compound & symmetry & case & functional & result & measured \\
\hline
AgLa$_2$CoO$_6$ & P2$_1$/c & - & GGA-PBE & calculated bandgap energy 0.00 eV & - \\
FeCo$_3$Ga & R3m & - & r²SCAN & magnetic moment per atom 1.58 μB/atom & - \\
V$_5$GaB$_2$ & I4/mcm & - & r²SCAN & volume 11.4 Å^3/atom & - \\
wakefieldite (yttrium orthovanadate) & - & - & r2SCAN+U & mass density 4.24 g/cm³; decomposition energy (negative if stable) -196 meV/atom & density = 4.21 g/cm³ (wakefieldite, synthetic) \\
NaEuHf$_2$O$_6$ & Cmmm & - & PBEsol with Hubbard-I f levels & calculated band gap in the Hubbard-I approximation (zero or set by a 4f level) 1.8 eV & - \\
LaRh$_3$Si$_2$ & P6/mmm & - & r²SCAN & calculated bandgap energy 0.00 eV & LaRh3Si2 (Imma): band gap = 0 eV (a metal, no gap) \\
LiCa2Tl & Fm-3m & - & r²SCAN & volume 28.4 Å^3/atom & - \\
NiF3 & R-3 & element: Ni & PBEsol+U+V & average linear-response Hubbard U 9.48 eV; linear-response inter-site V averaged over the ligands 1.44 eV; fraction of d character at the top of the valence band in PBEsol+U+V 7 % & - \\
K2BiTaO6 & R-3m & gap: HSE06, wavelength: 589, thickness: 500 & r²SCAN & calculated Kane energy E$_P$ of the lowest direct interband transition 0.06 eV & - \\
Ba$_2$Al$_5$ & Cmcm & - & GGA-PBE & volume 28.4 Å^3/atom & - \\
TlFeF$_6$ & R$\bar{3}$ & - & r²SCAN & magnetic moment per atom 0.00 μB/atom & - \\
LaTi$_2$PtAl$_5$ & I4mm & - & r²SCAN & bulk modulus K 108 GPa & - \\